First-principles data

| Crystal | Space group | Case | Theory | Result | experiment |
|---|---|---|---|---|---|
| beta-AlGaO₃ | - | - | PBEsol | mean distance between the aluminum site and the 6 closest atoms 2.185 Å | - |
| trigonal Tl₂Ga₂Se₃Te | P3m1, #156 | under uniaxial strain of +1.2% in the [112̄0] direction | PET-MAD-S 1.6+D3(BJ) (machine-learned potential) | mean atomic volume 28.7 Å3/atom | - |
| orthorhombic CoFe₇B₄ | Cmm2, #35 | - | PBEsol | magnetic moment per atom 1.02 μ_B/atom | - |
| ZnGeS2 | R-3m | - | PBE | enthalpy of formation -0.34 eV/atom | - |
| orthorhombic SrPb | Cmcm, #63 | under uniaxial strain of +2% in the [100] direction | PBEsol | longest Sr bond length in the first coordination shell 3.972 Å; mean transverse normal strain -0.462 % | - |
| tetragonal In₂Ga₅N₇ | I4̄m2, #119 | (001) in-plane biaxial strain of -1.6% | SevenNet-0+D3(BJ) (machine-learned potential) | strain energy per atom 3.861 meV atom⁻¹; average in-plane normal stress (+ tensile, − compressive) -3.122 GPa | - |
| Hf3NbN4 | Pm-3m | on the lattice of Ti3NbN4 | SevenNet-l3i5 (machine-learned potential) | polycrystalline longitudinal sound velocity 6.865 km/s; polycrystalline transverse sound velocity 3.110 km/s; θ_D^el 484.4 K | - |
| Lu3VO7 | C2221 | - | PBE+U | magnetic moment per atom 0.00 μ_B/atom | - |
| orthorhombic Ta₂O₅ | Cmmm, #65 | (100) in-plane biaxial strain of +2% | PET-OMAD-S (machine-learned potential) | mean atomic volume 14.1 Å3/atom | unstrained Ta2O5 (Pmmm): volume 12.73 Å³/atom (diffraction) |
| Ni2Ge | Pnma | - | WC | computed VBM–CBM gap 0.00 eV | - |
| 4H-Ge | - | +3.6% shear deformation between [11̄00] and [112̄0] | GFN1-xTB (tight binding) | lowest zone-center optical phonon frequency (negative if imaginary) 40.85 cm⁻¹ | - |
| orthorhombic W₃MoS₈ | Imm2, #44 | (010) in-plane biaxial strain of +2.25% | LDA | hole effective mass (harmonic mean over directions) 0.577 mₑ | - |
| MnBr₂ | - | ultrathin sheet, both in-plane lattice constants changed by +1.5% | PBEsol | largest single-site spin moment (m_max) 4.310 μB; strain energy per atom 2.282 meV atom⁻¹; average in-plane stress σ_2D (+ tensile, − compressive) 0.622 N/m | - |
| monoclinic CdHfSi₂O₇ | C2, #5 | - | revPBE | CBM effective mass 0.50 mₑ | - |
| trigonal Cd₃MgZn₂O₆ | P31m, #157 | under uniaxial strain of -1% in the [112̄0] direction | PBEsol | strain energy per atom 0.336 meV atom⁻¹; uniaxial tensile stress (negative in compression) -0.740 GPa | - |
| orthorhombic In₂SeS | Pmn2₁, #31 | - | LDA | computed minimum direct band gap 1.168 eV | - |